Compound	Space group	Case	measured	Functional	Remark	Result
trigonal ZnBi2	P-3m1	[1-100], [0001] shear strain component = +3.6%	-	OFR2	doubtful: the cells may differ in a second way, such as a distortion that only some of them made, so their differences needn't come from the stated change	density of states within about 0.2 eV of the Fermi level 0.397 states/eV per atom
tetragonal Fe6Cu3PdRu2	P4/mmm	-	-	DFT-r2SCAN	-	magnetic moment 1.4 μB per atom
FeSn2	Fddd	spins ferromagnetic	FeSn2 (tetragonal, I4/mcm): ordered moment = 1.6 μB (for Fe, neutron diffraction)	DFT-HSE06	-	density of states within about 0.4 eV of the Fermi level 0.333 states/eV per atom; spin polarisation near the Fermi level -1.83 %; largest spin moment on one atom 2.969 μB
hexagonal CaAuBi	P6_3mc	-	CaAuBi (F-43m): volume = 26.80 Å³/atom (diffraction)	PET-MAD-S 1.6 (machine-learned potential)	-	volume 26 Å³ per atom
triclinic Mg3ZnPb2S4Se2	P1	+0.75% (001) biaxial strain	-	DFT-r2SCAN	-	volume 27 Å³ per atom
orthorhombic CaSnN2	Pmmn	-	-	DFT-PBEsol	-	volume 15 Å³ per atom
hexagonal Ti2Sb	P6_3/mmc	-	-	PBEsol+DMFT	-	largest lasting moment of a d shell in the paramagnet 0.311 μB; largest instantaneous moment of a d shell 1.720 μB; mass enhancement of the quasiparticles 1.338
tetragonal Ni12MgSi3	P4/mmm	-	-	DFT-r2SCAN	-	magnetic moment 0.1 μB per atom
orthorhombic Ti12HfIn3	Imm2	at p = 1.5 GPa	-	PET-MAD-S 1.6 (machine-learned potential)	-	volume 18 Å³ per atom
TaNb2MoS8	Pmm2	at 1 GPa	-	DFT (LDA)	-	density of states within about 0.4 eV of the Fermi level 0.584 states/eV per atom
tetragonal ordered Si0.5Sn0.5	I-4m2	-	-	AM05	-	density of states within about 0.2 eV of the Fermi level 0.412 states/eV per atom; mean Fermi velocity 12.25 10⁵ m/s
monoclinic Ba2SbAsO6	Cm	-	-	DFT-r2SCAN	-	reflectance at 589 nm 18.74 %; refractive index at 589 nm 2.285; refractive index at 193 nm 2.175; extinction coefficient at 193 nm 0.495; onset of strong absorption (10 per μm) 1.922 eV